DFT results

compound; symmetry; case; measured; theory; remark; result
Sn6GeSi3; R3m, #160; +3% (0001) biaxial strain; -; r2SCAN meta-GGA; doubtful: the k-mesh, or the interpolation on it, may be too coarse; density of states within about 0.2 eV of the Fermi level 0.076 states/eV per atom
Pt3TiHf4; Cmmm, #65; -; -; r2SCAN meta-GGA; -; formation energy -0.80 eV/atom
Cu2HgSnTe4; Fmm2; -; -; BLYP; -; volume 33.3 Å³/atom
PtSnTiTe6; Cm, #8; -1.2% (010) biaxial strain; -; HSE06 hybrid DFT; doubtful; calculated band gap 0.22 eV
Cd6NiMn; I4/mmm, #139; at p = 12 GPa; -; DFT-LDA; -; net magnetic moment 0.00 μB/atom
C8H8ClNO6; P-1, #2; -; volume = 10.37 Å³/atom (223 K, diffraction); r²SCAN+D3(BJ); -; volume 9.8 Å³/atom
Cd3Mg3Se5Te; P3m1, #156; -; -; HSE06 hybrid DFT; -; calculated band gap 1.37 eV
TaNbNi4; P-3m1; -; -; HSE06 hybrid DFT; -; density of states within about 0.4 eV of the Fermi level 0.857 states/eV per atom